Simulation summary

Formula  Theory  Cell length a [angstrom]  experiment
sulvanite copper niobium selenide  revPBE  5.804  a = 5.638 Å (X-ray diffraction)
platinum  B3LYP  4.009  a = 3.924 Å (fcc)